Calculated properties

At the PBEsol level, neutral antisite germanium on the nickel sublattice (site 2 of 4) in monoclinic Ti5Ni5Ge6 (Pm) (32-atom supercell) shows a N(E) within ~0.4 eV of EF of 0.611 states/eV per atom.
In experiments on ZnSiAs2 (I-42d), the band gap is 1.7 eV. At the mBEEF level, chalcopyrite ZnSiAs2 shows a computed largest Eg near the Fermi energy of 1.641 eV and a computed HOMO-LUMO energy gap ΔEHL of 1.641 eV.
At the PET-OMat-S+D3(BJ) (machine-learned potential) level, cubic Rb2TiBr6 (Fm-3m) shows a Hill-averaged shear modulus GH of 7.35 GPa, a modulus of elasticity (Hill average) of 18.80 GPa, a stiffness matrix element C11 of 20.24 GPa, a stiffness matrix element C12 of 11.11 GPa, a stiffness matrix element C44 of 10.13 GPa and a νH of 0.279.
At the r²SCAN level, a (101)-oriented tetragonal Ti5GeSb2 surface (I4/mcm) (9.2 Å thick layer) shows an E_surf of 1.53 J/m2.
According to PBEsol, a (110)-oriented orthorhombic Zn3S2Se surface (Cmc21) (3.8 Å thick layer) has a conduction band minimum below the vacuum level of 3.14 eV.
According to HSE03, the (110) surface of PdNi2Al3 (P4/mmm) (6.2 Å film) (remark: doubtful: it includes the strain energy of another functional's geometry) has an E_surf of 1.57 J/m2.
At the r²SCAN level, a neutral Al vacancy (site 2 of 4) in TiTaPt2Al4 (Pmm2) (32-atom cell) shows an avg. 1NN radial relaxation around the defect (+ outward, − inward) of -0.035 Å and a maximum displacement of a host atom from its unrelaxed position of 0.065 Å.
At the PBEsol level, neutral antisite niobium on the tin sublattice (site 3 of 3) in hexagonal SrNb6Sn6 (P6/mmm) (26-atom host supercell, chemical potentials taken from the elemental phases) shows an energy of formation of 2.25 eV.
At the LDA level, the (10-10) surface of CoGa2Al6 (P-62m) (11.8 Å film) shows a N(E) within ~0.2 eV of EF of 0.412 states/eV per atom.
At the r²SCAN+D3(BJ) level, neutral antisite boron on the sulfur sublattice (site 1 of 3) in orthorhombic Ag2SbBS4 (Pmn21) (32-atom supercell) shows a total spin magnetic moment of the cell of 1 Bohr magnetons and a largest atomic spin magnetic moment of 0.151 Bohr magnetons.
According to PET-OMat-S (machine-learned potential), Pb8Cd2Te3SSe6 (Pm) has a maximum phonon frequency at Γ (simulation cell) of 193.8 cm^-1 and an enthalpy of mixing ΔH_mix from the R3m end members Pb4CdS2Se3 and Pb4CdTe2Se3 of 4.052 meV atom⁻¹.
According to PET-OMat-S (machine-learned potential), PtCu4Ni2 (P-1) has a formation enthalpy of -0.05 eV/atom.
According to MACE-MPA-0 (machine-learned potential), Sn substituting for Pb in Cs2PbCrCl6 (I4/m) (1 in 4) has a ΔE_sub of 0.33 eV.
According to PBEsol, a (100)-oriented tetragonal In2AlNAs2 surface (I-4m2) (5.9 Å thick layer) has a conduction band minimum below the vacuum level of 4.61 eV.
At the r²SCAN level, a substitutional copper impurity at the palladium site (site 3 of 4) in tetragonal Cr2MnPd9 (P4/mmm) (1/36 substitution) shows a unit-cell parameter a of 3.896 Å, a c-axis lattice parameter of 11.63 Å, an average distance from the dopant site to its 12 nearest neighbors of 2.712 Å and a ΔV/V (per-atom volumes) of -0.495 %.
At the r²SCAN level, rock-salt AlAs (Fm-3m) shows a N(E) within ~0.4 eV of EF of 0.354 states/eV per atom.